Computed values

According to DFT-PBEsol, FeNi2Sn3 [Cmmm] has a theoretical electronic band gap of 0.0 eV. At the SevenNet-l3i5 (machine-learned potential) level, MgAlCH [P4/mmm] shows a formation energy from the elements of 0.0 eV atom⁻¹. At the MACE-MPA-0 (machine-learned potential) level, full-Heusler Ru2TiSn shows an average volume per atom of 15 Å³ per atom. According to DFT-PBEsol, ordered Si0.5Ge0.5 [P63/mmc] (remark: without LO-TO splitting) has a highest phonon wavenumber at q = 0 (without LO–TO splitting) of 472 cm-1. In the lab, Si0.5Ge0.5 (diamond-type random alloy, Fd-3m) shows a highest zone-centre phonon of 490 cm⁻¹ (film, 300 K, Raman scattering). At the DFT-PBEsol level, Sn3Ge3Se3TeS2 [Amm2] (at p = 1.5 GPa) shows a longest Sn bond length in the first coordination shell of 3.092 Å and a change in cell volume of -2.877 %. At the DFT-PBEsol level, Zr4Al2CN [P-3m1] shows a lowest ω_opt(Γ) (< 0 if imaginary) of 72.70 cm-1. At the MACE-MPA-0 (machine-learned potential) level, HgHfNSb [P3m1] (remark: doubtful: it relaxed to a cell whose proportions differ from the given one's by over 8%) shows an average volume per atom of 28 Å³ per atom. According to PBE0@PBE, a sheet of InSe (+2.4% uniaxial strain in its plane, at right angles to a shortest lattice vector) has a theoretical electronic band gap of 2.6 eV.